Computed values

We ran a learned potential, at 300 K with vibrations, on a structure that the potential relaxed and DFT didn't on HgCu₄P₂ (No. 136) and found that its volume at 300 K with vibrations by a learned potential is 14.61 Å³ per atom.
When MoLiF₄ (No. 65) is calculated with a learned potential, at 300 K with vibrations, on a structure that the potential relaxed and DFT didn't, the volume at 300 K with vibrations by a learned potential is 11.93 Å³ per atom.
We ran a learned potential, at 300 K with vibrations, on a structure that the potential relaxed and DFT didn't on β-Cu₄BaS₃ and found that its volume at 300 K with vibrations by a learned potential is 18.16 Å³ per atom. Measurements on it find a volume of 18.24 Å³/atom (diffraction).
When Pb₂CdPd₅Mg₂ (No. 160) is calculated with a learned potential, at 300 K with vibrations, on a structure that the potential relaxed and DFT didn't, the volume at 300 K with vibrations by a learned potential is 17.23 Å³ per atom.
We ran a learned potential, at 300 K with vibrations, on a structure that the potential relaxed and DFT didn't on AlNiSi₂ (No. 156) and found that its volume at 300 K with vibrations by a learned potential is 15.50 Å³ per atom.
When Rh₆Mg₄ScP₆ (No. 229) is calculated with a learned potential, at 300 K with vibrations, on a structure that the potential relaxed and DFT didn't, the volume at 300 K with vibrations by a learned potential is 15.05 Å³ per atom.
When CdPd₂Dy (No. 225) is calculated with a learned potential, at 300 K with vibrations, on a structure that the potential relaxed and DFT didn't, the volume at 300 K with vibrations by a learned potential is 18.90 Å³ per atom.
We ran a learned potential, at 300 K with vibrations, on a structure that the potential relaxed and DFT didn't on Zn₁₂Ti (No. 139) and found that its volume at 300 K with vibrations by a learned potential is 15.04 Å³ per atom.